{"formula": "cubic Tl₂Cd₂S₃O₁₂", "xc": "rev-vdW-DF2", "volume per atom [Å3/atom]": 14.8, "expt.": "volume = 14.89 Å³/atom (295 K, diffraction)"}
{"formula": "LuPrSe₃", "sg": "Cmcm, No. 63", "xc": "revPBE", "remark": "4f levels left out", "computed band gap Eg [eV]": 0.59, "expt.": "band gap = 1.56 eV (powder, diffuse reflectance)"}
{"formula": "1T-SnSe2", "sg": "P-3m1", "xc": "HSEsol", "formation energy from the elements [eV atom⁻¹]": -0.41, "expt.": "formation enthalpy = -120 kJ/mol (298 K, thermochemical tables)"}
{"formula": "NiPS₃", "sg": "C2/m, No. 12", "xc": "PBE0", "formation energy from the elements [eV atom⁻¹]": -0.56}
{"formula": "Cr₂Ca₃Si₃O₁₂", "sg": "Ia3̄d, No. 230", "xc": "r2SCAN+rVV10", "volume per atom [Å3/atom]": 10.7, "expt.": "volume = 10.79 Å³/atom (diffraction)"}
{"formula": "PbO", "sg": "P4/nmm, No. 129", "xc": "r2SCAN0", "a [Å]": 3.942, "cell length c [Å]": 5.445, "expt.": "a = 3.972 Å (tetragonal (red, litharge))"}
{"formula": "CrB-type ScSi", "xc": "revPBE", "a [Å]": 4.020, "b-axis length [Å]": 9.967, "cell length c [Å]": 3.687, "expt.": "a = 3.988, b = 9.882, c = 3.659 Å (powder, experimental cell quoted from ICSD 42946, on the paper's own axes)"}
{"formula": "chalcopyrite CdSiAs₂", "xc": "PBEsol", "optical permittivity ε_opt": 13.8, "expt.": "electronic permittivity = 11.6 (in the basal plane)"}